DFT results

Formula, Symmetry, System, Method, Remark, Result, expt.
Ga2AlP3, "P3m1, trigonal", "(11-20) surface plane, slab thickness = 7.8 Å", HSE06@PBE, -, conduction band minimum below the vacuum level 3.94 eV, -
rock-salt scandium mononitride, -, "Zr at the Sc position (Zr_Sc), 1 in every 16 substituted", MACE-MPA-0 (machine-learned potential), -, substitution energy E_sub -0.19 eV, -
RbAgHfTe3, "P21/m, monoclinic", "(010) surface plane, slab thickness = 8.3 Å", HSE06@PBE, -, conduction band minimum below the vacuum level 3.10 eV, -
In5N2P2As, "I-4m2, tetragonal", "(100) surface plane, slab thickness = 5.9 Å", DFT-LDA, doubtful: it includes the strain energy of another functional's geometry, surface energy γ 0.87 J/m^2, -
Mn2CoNiP2, "Pmn21, orthorhombic", -, MACE-MPA-0 (machine-learned potential), without LO-TO splitting, highest-frequency Γ mode without LO–TO splitting 404 cm⁻¹, -
BaSi, Cmcm, "(001) surface, 6.2 Å film", MACE-MPA-0 (machine-learned potential), -, surface energy γ 0.48 J/m^2, -
cubic aluminium nitride, "F-43m, cubic", "(110) surface plane, slab thickness = 4.6 Å", r2SCAN meta-GGA, doubtful: it includes the strain energy of another functional's geometry, surface energy γ 2.62 J/m^2, -
ThCr2Si2-type BaPd2As2, I4/mmm, "(100) surface, 6.8 Å film", PET-OMAD-S (machine-learned potential), -, surface energy γ 0.72 J/m^2, -
ordered Sn0.5Si0.5O2, "Cmmm, orthorhombic", -, PBE+D3, -, atomic volume 10.3 Å^3/atom, -
hexagonal tantalum disilicide, -, -, DFT-LDA, -, electronic DOS in a window of about ±0.2 eV centered on the Fermi energy 0.338 states/eV per atom, -
Hf2ZrTiO8, "P-42m, tetragonal", -, PET-OMAD-S (machine-learned potential), doubtful: the cell and its end members may not have kept one structure, ΔH_mix relative to HfZrO4 (Pban) and HfTiO4 (Pban) -10.15 meV per atom, -
PdAuSn8, "C222, orthorhombic", -, DFT (PBEsol), -, electronic DOS in a window of about ±0.2 eV centered on the Fermi energy 0.412 states/eV per atom, -
scandium oxysulphide, "P63/mmc, hexagonal", "Sn at the Sc position (Sn_Sc), 1 in every 12 substituted", DFT (PBEsol), -, lattice parameter a 3.532 Å; c lattice constant 12.51 Å; average nearest-neighbor distance at the 4-coordinate dopant site 2.239 Å; ΔV_atom/V_atom 1.687 %, -
naquite (iron monosilicide), -, "neutral Fe vacancy (V_Fe), periodic cell with 32 atoms", DFT-LDA, "doubtful: the moment doesn't fit the electron count, so bands are partly filled on this k-mesh", M_tot per cell 1.816 μ_B; largest on-site spin moment 0.428 μ_B, -
Ti2NBr, "P-6m2, hexagonal", "(11-20) surface plane, slab thickness = 6.2 Å", DFT (PBE), -, average nearest-neighbor distance ⟨d_NN⟩ 2.181 Å; slab thickness between the outermost nuclei 6.073 Å; minimum interatomic distance 1.960 Å, -
MgHgSeTe, "P3m1, trigonal", "neutral interstitial O (O_i), periodic cell with 36 atoms", DFT (PBE), doubtful, M_tot per cell 0.186 μ_B; largest on-site spin moment 0.050 μ_B, -
NbV3Se8, "C2/m, monoclinic", -, HSE06 hybrid DFT, -, calculated bandgap 0.00 eV, -
1T-niobium(IV) selenide, "P-3m1, trigonal", "two-dimensional structure, 4-layer", PBE+D3(BJ), -, average nearest-neighbor distance ⟨d_NN⟩ 2.596 Å; thickness d from the bottommost to the topmost atom 21.68 Å; avg. interlayer spacing 6.101 Å, -
ordered Mg0.25Zn0.75F2, "Immm, orthorhombic", -, r2SCAN meta-GGA, doubtful, directionally averaged hole effective mass (harmonic mean) 2.402 m0, -
MoTe4Br, "P-1, triclinic", "Bi at the Te position (Bi_Te) (site 3 of 4), 1 in every 16 substituted", PBE+D3(BJ), -, largest on-site spin moment 0.297 μ_B, -
niobium(IV) oxide, "C2/m, monoclinic", "(001) surface plane, slab thickness = 6.3 Å", DFT (PBEsol), -, electronic DOS in a window of about ±0.2 eV centered on the Fermi energy 0.413 states/eV per atom, -
Ti4Al2CN, "P-3m1, trigonal", "(10-10) surface plane, slab thickness = 13.0 Å", PET-OMat-S (machine-learned potential), -, surface energy γ 2.43 J/m^2, -
ordered Ba0.1Sr0.1Ca0.8, "P4/m, tetragonal", "(110) surface plane, slab thickness = 6.2 Å", DFT (PBEsol), doubtful, electronic DOS in a window of about ±0.2 eV centered on the Fermi energy 1.345 states/eV per atom, -
melonite (nickel ditelluride), -, "(10-10) surface plane, slab thickness = 13.3 Å", r²SCAN+rVV10, -, workfunction 4.91 eV, "NiTe2 (P-3m1): work function = 4.5 eV (single crystal, (0001) face, 300 K, low-energy cutoff in two-photon photoemission)"